formula & space group & case & theory & remark & result & measured \\
\hline
TiPt3Si3Ge & Pm & - & PET-MAD-S 1.6 (machine-learned potential) & - & polycrystalline shear modulus in the Voigt-Reuss-Hill approximation 56.77 GPa; Hill-averaged Young's modulus 150.8 GPa & - \\
RuCoNi2Si8 & P2/m & -2% biaxial strain in the (001) plane & LDA & doubtful & energy relative to the unstrained structure 10.33 meV per atom & - \\
zinc-blende SiSn & - & - & PET-OMat-S (machine-learned potential) & - & Vickers hardness HV from an empirical formula 5.516 GPa; vL (polycrystal) 4.817 km s⁻¹; transverse sound velocity vt of the polycrystalline aggregate 2.896 km s⁻¹; ΘD (elastic) 314.1 K & - \\
indium gallium aluminum sulfide (In2GaAlS6) & R3, no. 146 & R3 order with 50% unlike pairs & r²SCAN+rVV10 & doubtful: it includes the strain energy of another functional's geometry & energy measured from that of the R3 ordering with an unlike-pair fraction of 75% 2.070 meV per atom & - \\
Zr2CoCu & Pm & -0.75% uniaxial strain along [001] & PBEsol & - & longest Co bond length in the first coordination shell 2.746 angstrom & - \\
calcium lead hydride (Ca2PbH6) & P-3m1, no. 164 & - & PBE & - & mean atomic volume 14.0 A^3/atom & - \\
yttrium copper gallium oxide (YCu2GaO4) & P-3m1, no. 164 & - & PBEsol & - & second-order elastic constant C33 363.8 GPa; second-order elastic constant C44 17.92 GPa; Poisson's ratio (Voigt–Reuss–Hill average) 0.379; vL (polycrystal) 5.710 km s⁻¹; transverse sound velocity vt of the polycrystalline aggregate 2.522 km s⁻¹; ΘD (elastic) 359.2 K & - \\
B2 NiMn & Pm-3m & at 16 GPa & PBEsol & - & unit cell dimension a 2.798 angstrom; ρ_calc 8.610 g cm⁻³; mean nearest-neighbour distance 2.424 angstrom; shortest bond length from Mn to its first coordination sphere 2.424 angstrom; longest Mn bond length in the first coordination shell 2.424 angstrom; relative change in volume ΔV/V0 -7.176 % & NiMn (β, cubic, Pm-3m) at ambient pressure: a = 2.97 Å (powder, precipitate isolated from aged Fe-Ni-Mn martensite, X-ray diffraction) \\
tantalum cobalt nickel silicide (TaCoNiSi2) & I-4m2, no. 119 & - & SevenNet-0 (machine-learned potential) & doubtful: it relaxed to a cell whose proportions differ from the given one's by over 8% & lowest zone-center optical phonon frequency (negative if imaginary) 81.00 cm-1 & - \\
barium zirconium titanium oxide (Ba2ZrTiO6) & P4/mmm, no. 123 & started as Pmm2 & BLYP & - & theoretical band gap 2.12 eV & Ba2ZrTiO6 (alloy, Pm-3m): band gap 3.3 eV (diffuse reflectance) \\
ZnSiN2 & R3m & - & MACE-MPA-0 (machine-learned potential) & - & mean atomic volume 10.9 A^3/atom & - \\
alpha-beryllium chloride & - & +2% biaxial strain in the (100) plane & LDA & - & mean atomic volume 20.2 A^3/atom & unstrained BeCl2 (Ibam): volume 22.58 Å³/atom (diffraction) \\
zinc-blende cadmium telluride & - & -1% uniaxial strain along [001] & PBE & without LO-TO splitting & highest optical phonon frequency at Γ 146 cm-1 & unstrained CdTe (F-43m): highest zone-centre phonon 141 cm⁻¹ (Raman scattering) \\
strontium yttrium chromium oxide (Sr6Y2Cr4O15) & C2, no. 5 & - & PBE+U & - & net magnetic moment μ 0.00 μB/atom & - \\
Mg4GeSiO8 & P3m1, no. 156 & - & mBJ & - & me* 0.52 m_e & - \\
intermetallic PdAuSn6Bi2 & P2, no. 3 & - & LDA & - & E_form -0.14 eV atom⁻¹ & - \\
indium gallium aluminum oxide (InGa2AlO6) & R3, no. 146 & - & PBEsol & - & theoretical band gap 2.62 eV & - \\
Cd3In & I4/mmm & at 8 GPa & PBE & - & mean atomic volume 20.7 A^3/atom & - \\
SnGe3Se4 & - & sheet, +0.8% biaxial strain in its plane & rSCAN & doubtful: it relaxed to a cell whose proportions differ from the given one's by over 8% & me* 0.56 m_e & - \\
strontium titanium manganese telluride (Sr2TiMnTe6) & P-3m1, no. 164 & - & MACE-MPA-0 (machine-learned potential) & - & E_form -0.85 eV atom⁻¹ & - \\
In3AlP4 & P3m1 & - & PBEsol & - & ρ_calc 4.270 g cm⁻³; mean nearest-neighbour distance 2.473 angstrom; unit cell dimension a 4.074 angstrom; unit-cell parameter c 13.40 angstrom; average distance from the P site to its first coordination shell 2.498 angstrom & - \\
Sn3SSe5 & P3m1, no. 156 & +2% biaxial strain in the (0001) plane & SevenNet-0+D3(BJ) (machine-learned potential) & - & energy relative to the unstrained structure 5.656 meV per atom; mean biaxial stress (tension positive) 1.831 GPa & - \\
intermetallic CoCu & P-6m2, no. 187 & on the lattice of CoPd & optB88-vdW & - & electronic density of states near the Fermi level (within about 0.2 eV) 1.088 states/eV per atom; average Fermi velocity 2.962 10⁵ m/s; electron spin polarization in an energy window around EF -68.34 %; largest local magnetic moment (spin contribution) 1.670 μB & - \\
zinc hafnium phosphide (ZnHfP2) & R3m, no. 160 & - & PET-MAD-S 1.6 (machine-learned potential) & - & second-order elastic constant C44 9.16 GPa; Poisson's ratio (Voigt–Reuss–Hill average) 0.382; vL (polycrystal) 4.084 km s⁻¹; transverse sound velocity vt of the polycrystalline aggregate 1.783 km s⁻¹; ΘD (elastic) 212.2 K & - \\